Simulation summary

* Hf3ZrN4 in Cmmm, -0.75% biaxial strain in the (001) plane: GGA-PBEsol calculated electronic band gap 0.00 eV
* GaTiSb in Fdd2, No. 43: DFT-LDA average DOS within approximately ±0.2 eV of the Fermi level 0.390 states/eV per atom
* MoOS in P4/nmm, No. 129: r2SCAN+rVV10 average DOS within approximately ±0.2 eV of the Fermi level 0.522 states/eV per atom
* barium zirconate (BaZrO3) in Pm-3m, No. 221, cell parameters taken from BaTiO3: GGA-PBEsol calculated lowest direct band-gap energy E_dir 3.291 eV [experimental value: unstrained BaZrO3 (cubic perovskite, Pm-3m): smallest direct gap 4.89 eV (UV-visible transmittance)]
* RuPd2NiGe2 in P-4m2: MACE-MPA-0 (machine-learned potential) volume per atom 14.8 A^3/atom
* NiY2Si3 in P-6m2, No. 187: PET-OMat-S (machine-learned potential) formation enthalpy -0.71 eV atom⁻¹
* HfGe2Si3N8 in Pm, No. 6: GGA-PBEsol me* 0.41 m₀
* Cu2NiSnS4 in Fmm2: GGA-PBE average DOS within approximately ±0.4 eV of the Fermi level 0.600 states/eV per atom
* LuLaRu6Si4 in P6/mmm: PW91 (remark: doubtful) average DOS within approximately ±0.4 eV of the Fermi level 0.812 states/eV per atom
* Sn2CsPCl6 in P4/mmm, No. 123: PET-OMAD-S (machine-learned potential) isotropic shear modulus μ (Hill approximation) 8.66 GPa, Young's modulus (Voigt–Reuss–Hill average) 23.44 GPa, elastic stiffness constant C11 62.57 GPa, elastic stiffness constant C12 4.94 GPa, elastic stiffness constant C13 11.92 GPa, elastic stiffness constant C33 55.94 GPa
* GaAlAsSb in R3m, +2.4% biaxial strain in the (0001) plane: PET-OMAD-S (machine-learned potential) (remark: without LO-TO splitting) top zone-centre optical mode 347 cm^-1
* ZnSn2CdO4 in Imm2, No. 44, pressure: 6 GPa: MACE-MPA-0+D3(BJ) (machine-learned potential) volume per atom 14.6 A^3/atom